Computed values

* Mg2Bi3As in C2: DFT-LDA E_f -0.1 eV per atom
* Ti4Ni4In2BiSb in I-4: vdW-DF3-opt2 (remark: doubtful) effective mass of electrons 0.74 m0
* Tl2CdZnF6 in P4/mmm, pressure: 2 GPa: GGA-PBEsol (remark: without LO-TO splitting) top zone-centre optical mode 511 cm⁻¹
* Hf2ZrGa3Al6 in Fmmm, ε_biax = +1.6% in the (001) plane: GGA-PBEsol volume per atom 17 A^3/atom
* Ga5N4P in Imm2: r²SCAN E_f -0.5 eV per atom
* Nb2Mo3N5 in P-6m2: LDA (VWN) DOS within ~0.2 eV of E_F 0.390 states/eV per atom
* cubic ZnS, ε_biax = -0.5% in the (111) plane: MS-PBEl calculated smallest valence-to-conduction band gap at the same k-point 2.503 eV; vs experiment: unstrained ZnS (zincblende, F-43m): band gap = 3.66 eV (300 K)
* Ti2Co in I4/mmm, pressure: 2 GPa: OFR2 net spin moment 0.1 μB/atom
* fct FePt, constrained to the RuPt lattice: r²SCAN+rVV10 net spin moment 1.8 μB/atom; vs experiment: unstrained FePt (P4/mmm): net moment = 1.7 μB/atom
* chalcopyrite CuGaSe2, under biaxial strain of +1% in the (100) plane, other dimensions fixed: HSE (remark: without LO-TO splitting) top zone-centre optical mode 241 cm⁻¹; vs experiment: unstrained CuGaSe2 (I-42d): highest zone-centre phonon = 257 cm⁻¹ (polarised infrared reflectivity)
* Ni3PtAu4 in R-3m: EAM (force field) C44 40.40 GPa, highest Gamma-point phonon wavenumber of the calculated cell 198.9 cm⁻¹, enthalpy of mixing ΔH_mix from the R-3m end members PtAu and NiAu -7.326 meV per atom, Poisson's ratio ν_H in the Hill approximation 0.384, aggregate compressional wave velocity V_P 3.657 km/s, aggregate shear-wave velocity V_S 1.589 km/s
* TaW4Ti in Cmm2: PBEsol+SOC (remark: doubtful: it includes the strain energy of another functional's geometry) E_f 0.0 eV per atom